{"formula": "AgF4", "sg": "I4_1md, tetragonal", "xc": "DFT (PBE)", "largest atomic moment [μB]": 0.21, "magnetisation [T]": 0.00, "size of the spin polarisation at Fermi level [%]": 0.0, "lead of parallel spins over the best other order [meV per magnetic atom]": -14}
{"formula": "TlFe3O6", "sg": "P312, trigonal", "xc": "r2SCAN+U", "largest atomic moment [μB]": 3.95, "magnetisation [T]": 0.00, "lead of parallel spins over the best other order [meV per magnetic atom]": -33}
{"formula": "Na3U2Sb3", "sg": "P6_3/mcm, hexagonal", "xc": "DFT (PBE)", "largest atomic moment [μB]": 2.62, "magnetisation [T]": 0.29, "size of the spin polarisation at Fermi level [%]": 85, "lead of parallel spins over the best other order [meV per magnetic atom]": 16}
{"formula": "TlCu(SO4)(OH)", "sg": "P2_1/m, monoclinic", "xc": "r2SCAN+rVV10", "largest atomic moment [μB]": 0.70, "magnetisation [T]": 0.00, "lead of parallel spins over the best other order [meV per magnetic atom]": -1}
{"formula": "Ti6FeSb", "sg": "P4_2/mnm, tetragonal", "xc": "r2SCAN meta-GGA", "largest atomic moment [μB]": 2.56, "magnetisation [T]": 0.00, "size of the spin polarisation at Fermi level [%]": 0.0, "lead of parallel spins over the best other order [meV per magnetic atom]": -44}
{"formula": "Cs2CaCeI6", "sg": "Fm-3m, cubic", "xc": "r2SCAN+U", "largest atomic moment [μB]": 1.60, "magnetisation [T]": 0.05, "size of the spin polarisation at Fermi level [%]": 99, "lead of parallel spins over the best other order [meV per magnetic atom]": 27}
{"formula": "Y3Fe2C3", "sg": "I4/mmm, tetragonal", "xc": "r2SCAN meta-GGA", "largest atomic moment [μB]": 2.13, "magnetisation [T]": 0.00, "size of the spin polarisation at Fermi level [%]": 0.0, "lead of parallel spins over the best other order [meV per magnetic atom]": -94}
{"formula": "K3VBr5", "sg": "P6_3/mcm, hexagonal", "xc": "r2SCAN+U", "largest atomic moment [μB]": 2.63, "magnetisation [T]": 0.00, "lead of parallel spins over the best other order [meV per magnetic atom]": -9}
{"formula": "CaMnSi", "sg": "P4/nmm, tetragonal", "observed": "ordered moment = 3.27 μB (powder, for Mn, neutron diffraction)", "xc": "r2SCAN meta-GGA", "largest atomic moment [μB]": 3.75, "magnetisation [T]": 0.00, "lead of parallel spins over the best other order [meV per magnetic atom]": -297}
{"formula": "AlB2-type GdSi2", "xc": "DFT (PBE)", "largest atomic moment [μB]": 6.95, "magnetisation [T]": 0.00, "size of the spin polarisation at Fermi level [%]": 0.0, "lead of parallel spins over the best other order [meV per magnetic atom]": -50}
{"formula": "EuPt2", "sg": "P6_3/mmc, hexagonal", "observed": "EuPt2 (Fd-3m): ordered moment = 7 μB (single crystal, for Eu, magnetization), net moment = 2.33 μB/atom (by magnetisation measurements, on a single crystal)", "xc": "r2SCAN meta-GGA", "largest atomic moment [μB]": 6.80, "magnetisation [T]": 1.38, "size of the spin polarisation at Fermi level [%]": 66, "lead of parallel spins over the best other order [meV per magnetic atom]": 28}
{"formula": "ZrNb2Te6", "sg": "P-31m, trigonal", "xc": "r2SCAN+D4", "remark": "the magnetic order is undecided", "largest atomic moment [μB]": 0.41, "magnetisation [T]": 0.00, "size of the spin polarisation at Fermi level [%]": 0.0, "lead of parallel spins over the best other order [meV per magnetic atom]": -4}
{"formula": "NaRuIF5", "sg": "P-1, triclinic", "xc": "r2SCAN+rVV10", "largest atomic moment [μB]": 1.25, "magnetisation [T]": 0.00, "lead of parallel spins over the best other order [meV per magnetic atom]": -24}
{"formula": "CsNaCoI4", "sg": "I-4, tetragonal", "xc": "HSE06 hybrid DFT", "largest atomic moment [μB]": 2.63, "magnetisation [T]": 0.10, "lead of parallel spins over the best other order [meV per magnetic atom]": 0.0}
{"formula": "CuBrCl5", "sg": "P-1, triclinic", "xc": "DFT (PBE)", "largest atomic moment [μB]": 0.43, "magnetisation [T]": 0.00, "lead of parallel spins over the best other order [meV per magnetic atom]": -3}
{"formula": "FeGeO3", "sg": "P1, triclinic", "xc": "r2SCAN+U", "largest atomic moment [μB]": 3.42, "magnetisation [T]": 0.00, "lead of parallel spins over the best other order [meV per magnetic atom]": -5}
{"formula": "BaCoO2", "sg": "P3_121, trigonal", "xc": "r2SCAN+U", "largest atomic moment [μB]": 2.38, "magnetisation [T]": 0.00, "lead of parallel spins over the best other order [meV per magnetic atom]": -74}
{"formula": "MnBe2", "sg": "P6_3/mmc, hexagonal", "xc": "r2SCAN meta-GGA", "largest atomic moment [μB]": 3.08, "magnetisation [T]": 0.00, "size of the spin polarisation at Fermi level [%]": 0.0, "lead of parallel spins over the best other order [meV per magnetic atom]": -226}
{"formula": "GdPd2P2", "sg": "I4/mmm, tetragonal", "xc": "r2SCAN meta-GGA", "largest atomic moment [μB]": 7.05, "magnetisation [T]": 0.00, "size of the spin polarisation at Fermi level [%]": 0.0, "lead of parallel spins over the best other order [meV per magnetic atom]": -5}
{"formula": "Mn3BiSb2", "sg": "R-3m, rhombohedral", "xc": "r2SCAN meta-GGA", "largest atomic moment [μB]": 4.13, "magnetisation [T]": 1.01, "size of the spin polarisation at Fermi level [%]": 29, "lead of parallel spins over the best other order [meV per magnetic atom]": 78}
{"formula": "GdIrSn", "sg": "P-62m, hexagonal", "xc": "DFT (PBE)", "largest atomic moment [μB]": 6.96, "magnetisation [T]": 0.00, "size of the spin polarisation at Fermi level [%]": 0.0, "lead of parallel spins over the best other order [meV per magnetic atom]": -4}
{"formula": "GdSi", "sg": "Pnma, orthorhombic", "observed": "saturation moment per atom = 3.65 μB (single crystal, in a saturating field, 4.2 K, pulsed-field magnetization up to 40 T)", "xc": "r2SCAN meta-GGA", "remark": "the magnetic order is undecided", "largest atomic moment [μB]": 7.20, "magnetisation [T]": 0.00, "size of the spin polarisation at Fermi level [%]": 0.0, "lead of parallel spins over the best other order [meV per magnetic atom]": -2}
{"formula": "Cr2NiBe2", "sg": "I4/mmm, tetragonal", "xc": "r2SCAN meta-GGA", "largest atomic moment [μB]": 2.89, "magnetisation [T]": 0.00, "size of the spin polarisation at Fermi level [%]": 0.0, "lead of parallel spins over the best other order [meV per magnetic atom]": -412}
{"formula": "LiMgVF7", "sg": "C2, monoclinic", "xc": "r2SCAN+U", "remark": "the magnetic order is undecided", "largest atomic moment [μB]": 0.77, "magnetisation [T]": 0.11, "lead of parallel spins over the best other order [meV per magnetic atom]": 0.0}
{"formula": "Sc6NiSi3", "sg": "P6_3/m, hexagonal", "xc": "r2SCAN meta-GGA", "largest atomic moment [μB]": 0.37, "magnetisation [T]": 0.00, "size of the spin polarisation at Fermi level [%]": 0.0, "lead of parallel spins over the best other order [meV per magnetic atom]": -8}
{"formula": "La3Os2O10", "sg": "C2/m, monoclinic", "xc": "r2SCAN meta-GGA", "remark": "the magnetic order is undecided", "largest atomic moment [μB]": 0.65, "magnetisation [T]": 0.06}
{"formula": "Cs2PdBi2", "sg": "P4/mmm, tetragonal", "xc": "DFT (PBE)", "largest atomic moment [μB]": 0.04, "magnetisation [T]": 0.01, "size of the spin polarisation at Fermi level [%]": 11, "lead of parallel spins over the best other order [meV per magnetic atom]": 6}
{"formula": "L21 Ni2MnIn", "observed": "ordered moment = 3.7 μB (for Mn, 15 K, XMCD), saturation moment per atom = 1.11 μB (L21, spontaneous magnetisation at 4.2 or 5 K)", "xc": "r2SCAN meta-GGA", "largest atomic moment [μB]": 3.85, "magnetisation [T]": 1.03, "size of the spin polarisation at Fermi level [%]": 58, "lead of parallel spins over the best other order [meV per magnetic atom]": 33}
{"formula": "MoTcFeB2", "sg": "Cmmm, orthorhombic", "xc": "r2SCAN meta-GGA", "largest atomic moment [μB]": 2.72, "magnetisation [T]": 0.00, "size of the spin polarisation at Fermi level [%]": 0.0, "lead of parallel spins over the best other order [meV per magnetic atom]": -144}
{"formula": "Li4Mn2P3", "sg": "C2, monoclinic", "xc": "r2SCAN meta-GGA", "largest atomic moment [μB]": 3.78, "magnetisation [T]": 0.32, "size of the spin polarisation at Fermi level [%]": 100}
{"formula": "Co2I3Cl", "sg": "I4_1/acd, tetragonal", "xc": "r2SCAN+rVV10", "largest atomic moment [μB]": 2.38, "magnetisation [T]": 0.00, "lead of parallel spins over the best other order [meV per magnetic atom]": -32}
{"formula": "Hf2Fe3Ge", "sg": "P6_3/mmc, hexagonal", "xc": "r2SCAN meta-GGA", "largest atomic moment [μB]": 2.18, "magnetisation [T]": 0.61, "size of the spin polarisation at Fermi level [%]": 25, "lead of parallel spins over the best other order [meV per magnetic atom]": 7}